1. ZnCd2Se3 (P3m1): r2SCAN meta-GGA volume 27 Å³ per atom
2. RuAl2 (Fddd), +1.5% strain applied along the [010] axis: DFT (PBEsol) volume 14 Å³ per atom
3. NaZnAs (P6_3/mmc): WC volume 22 Å³ per atom
4. Ge2Si5C (Amm2): r2SCAN meta-GGA volume 18 Å³ per atom
5. SbB4P3As2 (R3m), under 6 GPa: vdW-DF2 volume 15 Å³ per atom
6. wurtz-stannite AgCd2GaSe4 (Pmn2_1): DFT (PBEsol) volume 26 Å³ per atom
7. Gd3PdRh5In3 (Imm2): DFT (PBEsol) volume 18 Å³ per atom
8. ordered ZrSi0.5Ge0.5 (Pmn2_1): r2SCAN+SOC volume 18 Å³ per atom
9. In2GaAlP4 (Pmm2): DFT-LDA volume 22 Å³ per atom
10. zinc-blende CdSe: PET-OMat-S+D3(BJ) (machine-learned potential) volume 29 Å³ per atom [measured: CdSe (P63mc): volume 28.05 Å³/atom (diffraction)]
11. CsRbSn2O3 (R-3m): DFT (PBEsol) volume 24 Å³ per atom
12. ReMoS3Te (P3m1), under 6 GPa: r2SCAN+D3(BJ)-ATM volume 18 Å³ per atom
13. Nb6Cr (C2/m), +0.5% strain applied along the [100] axis: SevenNet-l3i5 (machine-learned potential) volume 18 Å³ per atom
14. CaAuZn2Sn (Fmm2): rev-vdW-DF2 volume 22 Å³ per atom
15. hcp Au (P63/mmc), -1% uniaxial strain along [11-20]: EAM (force field) volume 17 Å³ per atom [measured: unstrained Au (P63/mmc): volume 17.77 Å³/atom (diffraction)]
16. Sr2NbO4 (I4/mmm), under 10 GPa: MACE-MPA-0 (machine-learned potential) volume 14 Å³ per atom